DFT results

When NiAs-type barium oxide is calculated with DFT (r2SCAN) (remark: without LO-TO splitting), the top optical phonon is 432 cm-1. In the lab, BaO (Fm-3m) shows a highest zone-centre phonon of 146 cm⁻¹ (infrared TO mode). When intermetallic PdAgZnIn (space group F-43m, No. 216) is calculated with r2SCAN+SOC, the energy of formation is -0.27 eV/atom. We ran MN12-SX on Zr2Cu2GeSiSb2 (space group P-4m2, No. 115) and found that its density of states within about 0.2 eV of the Fermi level is 0.112 states/eV per atom. When CaGeSi (space group Imma, No. 74) is calculated with DFT-PBEsol, the volume is 19.3 Å³/atom. We ran DFT-PBEsol on MgCd3Hg2Se2Te4 (space group P1, No. 1) (remark: doubtful: it relaxed to a cell whose proportions differ from the given one's by over 8%) and found that its energy of formation is -0.43 eV/atom. When InBPSb (space group R3m) is calculated with DFT-PBEsol, the mean electron mass is 0.31 m_e. When CdMgSSe (space group R3m, No. 160) (biaxially strained by +0.75% in the (0001) plane) is calculated with DFT (r2SCAN), the volume is 26.0 Å³/atom. We ran DFT (r2SCAN) on Si3Ge2Sn (space group Imm2) and found that its lattice constant a is 4.025 Å, its lattice constant b is 4.028 Å, its lattice constant c is 17.18 Å, its density is 4.152 g/cm³ and its mean distance to the nearest neighbour is 2.436 Å. When lead cadmium tin sulfide (PbCdSnS3) (space group P3m1, No. 156) (biaxially strained by +1.5% in the (0001) plane) is calculated with DFT (r2SCAN), the volume is 24.1 Å³/atom. When Ba2SbH (space group P4/nmm) is calculated with PBEsol on HSE06 bands with spin–orbit coupling, the electron mobility at 300 K (mean over directions) is 125.7 cm²/(V s), the electron mobility at 300 K (in the basal plane) is 156.3 cm²/(V s), the electron mobility at 300 K (along c) is 64.67 cm²/(V s), the hole mobility at 300 K (mean over directions) is 87.63 cm²/(V s), the hole mobility at 300 K (in the basal plane) is 110.0 cm²/(V s) and the hole mobility at 300 K (along c) is 42.85 cm²/(V s). When BaSrTa2N2O4 (space group I4mm, No. 107) is calculated with r2SCAN+D3(BJ)-ATM, the mean electronic relative permittivity is 5.367 and the long-wavelength refractive index (mean over directions) is 2.317. We ran DFT-PBEsol on Cd2Zn4S2TeSe3 (space group C2) and found that its hole mass (harmonic mean over directions) is 0.218 m_e, its shear modulus (Hill average) is 23.63 GPa, its Young's modulus (Hill average) is 62.76 GPa, its Poisson's ratio (Hill average) is 0.328 and its longitudinal speed of sound in a polycrystal is 4.179 km/s. When β-barium hexafluorozirconate (biaxially strained by +3% in the (001) plane) is calculated with DFT (r2SCAN), the energy relative to the unstrained cell is 10.93 meV/atom and the mean in-plane stress, positive in tension is 3.892 GPa. When Rb2TlPO4 (space group Imm2, No. 44) is calculated with PBEsol0, the calculated band gap is 5.75 eV. We ran PBEsol+D3(BJ) on lithium oxide (space group Fm-3m, No. 225) (uniaxial strain ∥ [001]: +1.5%) and found that its lowest optical phonon at the zone centre (negative if imaginary) is 485.0 cm⁻¹. When zinc silicate (space group I-42m, No. 121) is calculated with MACE-MPA-0 (machine-learned potential), the elastic constant C44 is 54.96 GPa, the Poisson's ratio (Hill average) is 0.335, the longitudinal speed of sound in a polycrystal is 6.026 km/s, the transverse speed of sound in a polycrystal is 3.000 km/s and the elastic Debye temperature is 427.5 K. Experiment gives Zn2SiO4 (willemite, R-3) a Debye temperature of 815 K (298 K, calorimetric, effective value from room-temperature heat capacity). When AlAsSiSe (space group P3m1) is calculated with DFT (LDA), the energy of formation is -0.36 eV/atom. When intermetallic Zr4AgGa (space group I422, No. 97) (uniaxial strain ∥ [100]: -1.6%) is calculated with DFT (r2SCAN), the lattice constant c is 5.226 Å, the density is 7.250 g/cm³, the mean distance to the nearest neighbour is 2.817 Å, the shortest distance from Ag to its first shell of neighbours is 2.613 Å, the longest distance from Ag to its first shell of neighbours is 2.936 Å and the mean transverse strain is 0.629 %. When In2Ga4NP4As (space group P1) (-0.5% biaxial strain in the (100) plane) is calculated with DFT (r2SCAN), the calculated band gap is 0.66 eV. We ran DFT-PBEsol on CoSb3 (space group Im-3) (at 0.5 GPa) and found that its lowest optical phonon at the zone centre (negative if imaginary) is 78.83 cm⁻¹, its mean lattice thermal conductivity at 300 K is 11.61 W/(m K) and its mean lattice thermal conductivity at 300 K with a single isotope of each element is 11.75 W/(m K). As measured, CoSb3 (skutterudite, Im-3) has a thermal conductivity of 0.052 W/(cm K) (2.2e+17 carriers per cm³, 298 K, undoped, n-type). We ran DFT (r2SCAN) on intermetallic RuRh3 (space group P63/mmc, No. 194) and found that its density is 12.44 g/cm³, its mean distance to the nearest neighbour is 2.663 Å, its lattice constant a is 5.406 Å, its lattice constant c is 4.322 Å and its mean distance from the Ru site to its 12 nearest neighbours is 2.683 Å. When titanium molybdenum silicide (TiMoSi2) (space group Pmn21, No. 31) is calculated with DFT-PBEsol (remark: doubtful), the phonon-limited resistivity at 300 K is 82.4 μΩ cm. When Zn3CdGa2P2N8 (space group P1, No. 1) is calculated with DFT-PBEsol, the lowest optical phonon at the zone centre (negative if imaginary) is 103.8 cm⁻¹, the mean electronic relative permittivity is 5.681 and the long-wavelength refractive index (mean over directions) is 2.384. When Zn2SnO4 (space group Cmmm) is calculated with hybrid DFT (HSE06), the energy of formation is -1.55 eV/atom.